Simulation summary

At the PBEsol level, Pt2CoNiSi4 (Pm) shows a volume of 13.2 Å³/atom.
As measured, TaC (Fm-3m) has a volume of 11.04 Å³/atom (diffraction). According to PBE, WC-type TaC has a volume of 11.7 Å³/atom.